Q: What does PET-OMat-S (machine-learned potential) give for Mo2Rh3Ni (space group P-6m2)?
A: The average volume per atom is 14.1 Å3/atom.

Q: What does DFT (PBEsol) give for Ti₂PbBaO₆ (space group #25)?
A: The average volume per atom is 12.6 Å3/atom.

Task: estimate the rev-vdW-DF2 result for RbCu3OSe (space group P3m1).
Answer: average volume per atom 22.9 Å3/atom

Task: estimate the PET-MAD-S 1.6 (machine-learned potential) result for Hf2ZrRh (space group P4/mmm).
Answer: average volume per atom 19.9 Å3/atom

Q: What does hybrid DFT (HSE06) give for ScGaAl2N4 (space group Cmmm) (-1.5% uniaxial strain along [100])?
A: The average volume per atom is 9.2 Å3/atom.

Task: estimate the DFT (PBEsol) result for MgCN₂ (magnesium cyanamide) (space group #62) (at 1.5 gigapascals).
Answer: average volume per atom 10.3 Å3/atom

Q: What does r2SCAN+SOC give for RuW₃CN (space group #5)?
A: The average volume per atom is 12.2 Å3/atom.

Task: estimate the DFT (PBEsol) result for Sc₄GaInN₆ (space group #8).
Answer: average volume per atom 13.0 Å3/atom

Task: estimate the vdW-DF3-opt2 result for NbTiSb (space group #107).
Answer: average volume per atom 18.4 Å3/atom

Q: What does PET-OMAD-S+D3(BJ) (machine-learned potential) give for AlSiCN (space group #156) ((112̄0) biaxial strain, ε = +3%)?
A: The average volume per atom is 10.7 Å3/atom.

Q: What does DFT (r2SCAN) give for AlGeO₃ (space group #162) (at 2.5 gigapascals)?
A: The average volume per atom is 11.5 Å3/atom.

Task: estimate the GFN1-xTB (tight binding) result for SnSi2Ge (space group Cm).
Answer: average volume per atom 24.8 Å3/atom

Task: estimate the optB88-vdW result for HfTeHBr (space group Cm).
Answer: average volume per atom 21.3 Å3/atom

Task: estimate the DFT (r2SCAN) result for BiTa₂Na₃O₉ (space group #164).
Answer: average volume per atom 12.8 Å3/atom

Q: What does hybrid DFT (HSE06) give for RbLaSSe (space group R3m)?
A: The average volume per atom is 32.4 Å3/atom.

Task: estimate the CAM-B3LYP result for ZnVCaF₆ (space group #149) ((0001) biaxial strain, ε = +1.2%).
Answer: average volume per atom 13.4 Å3/atom

Q: What does DFT (LDA) give for PdBaGe₃ (space group #107) (ε_[110] = -2%, uniaxial)?
A: The average volume per atom is 20.6 Å3/atom.

Task: estimate the PET-OMAD-S (machine-learned potential) result for BaTeSeS (space group Pmm2).
Answer: average volume per atom 28.8 Å3/atom

Q: What does OFR2 give for Cu2Co2PtNi (space group P4/mmm)?
A: The average volume per atom is 11.7 Å3/atom.

Task: estimate the PET-MAD-S 1.6 (machine-learned potential) result for alpha-tin(II) sulfide (space group #62) (ε_[010] = -0.75%, uniaxial).
Answer: average volume per atom 25.3 Å3/atom
Measurements on unstrained SnS (Pnma) find a volume of 24.31 Å³/atom (diffraction).

Task: estimate the WC result for Rb3KSe2 (space group P-4m2).
Answer: average volume per atom 41.0 Å3/atom

Task: estimate the DFT (r2SCAN) result for NiYB₂ (space group #38) (ε_[100] = +1.5%, uniaxial).
Answer: average volume per atom 13.8 Å3/atom

Task: estimate the DFT (r2SCAN) result for CdBa₂H₆ (space group #225).
Answer: average volume per atom 15.2 Å3/atom

Task: estimate the hybrid DFT (HSE06) result for BaAsO₃ (space group #225).
Answer: average volume per atom 12.9 Å3/atom

Q: What does DFT (LDA) give for Ba₂NF (space group #166) (at 4 gigapascals)?
A: The average volume per atom is 20.4 Å3/atom.

Task: estimate the MACE-MPA-0 (machine-learned potential) result for GaAl₃P₄ (space group #38).
Answer: average volume per atom 21.7 Å3/atom

Task: estimate the r2SCAN+rVV10 result for Al5P2As3 (space group R3m).
Answer: average volume per atom 21.8 Å3/atom

Q: What does DFT (PBEsol) give for Te3SeO8 (space group C2) (at 4 GPa)?
A: The average volume per atom is 13.3 Å3/atom.
Measurements on Te3SeO8 (P-1) at ambient pressure find a volume of 14.64 Å³/atom (diffraction).

Task: estimate the r2SCAN-L result for B20 PtAl (space group P213).
Answer: average volume per atom 14.7 Å3/atom

Q: What does hybrid DFT (HSE06) give for BiAgCa (space group #186)?
A: The average volume per atom is 26.8 Å3/atom.

Task: estimate the MACE-MPA-0 (machine-learned potential) result for 4H-elemental silver (space group #194) (ε_[112̄0] = +2.4%, uniaxial).
Answer: average volume per atom 18.1 Å3/atom
Experimentally, unstrained Ag (P63/mmc) has a volume of 18.04 Å³/atom (diffraction).

Q: What does MS0 give for CdMgSeTe (space group #160) (at 3 gigapascals)?
A: The average volume per atom is 28.8 Å3/atom.